DFT results

Calculations on rock-salt ZnO (Fm$\bar{3}$m, No. 225) (at 12 GPa) with HSE06@PBE yield a calculated band gap of 3.08 eV. In experiments on ZnO (phase not stated) at ambient pressure, the band gap is 3.4 eV (Zn-excess phosphor).

With DFT (PBEsol), we obtain for ScInN2 (P4/mmm) (at 12 GPa) a calculated band gap of 0.59 eV.

Calculations on CdTe (+2.4% biaxial strain in the (001) plane) with HSE06@PBE yield a calculated band gap of 1.27 eV. When unstrained CdTe (cubic, F-43m) is measured, the band gap is 1.44 eV (direct).

Calculations on LuAuGe (P6$_3$mc, No. 186) (on the lattice of LaAuGe) with DFT (PBE) yield a calculated band gap of 0.00 eV.

With DFT-LDA, we obtain for antifluorite Rb$_2$Te (Fm$\bar{3}$m, No. 225) a calculated band gap of 1.82 eV. In experiments on Rb2Te (phase not stated), the band gap is 3.3 eV.

Calculations on Ti$_2$CIn (P6$_3$/mmc, No. 194) with DFT (PBEsol) yield a calculated band gap of 0.00 eV. When Ti2CIn (P63/mmc) is measured, the band gap is 0 eV (a metal, no gap).

With DFT (PBEsol), we obtain for YScGaN$_3$ (P3m1, No. 156) (on the lattice of YScInN3) a calculated band gap of 0.88 eV.

Calculations on NaInS$_2$ (R$\bar{3}$m, No. 166) with DFT (PBEsol) yield a calculated band gap of 1.79 eV. As measured, it has a band gap of 2.3 eV.

Calculations on zinc-blende CdS (F-43m) with HSE06@PBE yield a calculated band gap of 2.04 eV. In the lab, CdS (F-43m) shows a band gap of 2.42 eV (sphalerite, 298 K).

With r2SCAN meta-GGA, we obtain for ZrTaN$_2$ (P$\bar{6}$m2, No. 187) a calculated band gap of 0.00 eV.

With HSE06@PBE, we obtain for NaNCO (R3m, No. 160) a calculated band gap of 5.95 eV.

With GW (G0W0 from PBEsol), we obtain for cubic BAs (at 5 GPa) a calculated band gap of 1.72 eV. In the lab, BAs (zincblende, F-43m) at ambient pressure shows a band gap of 1.83 eV (single crystal, UV-Vis transmission).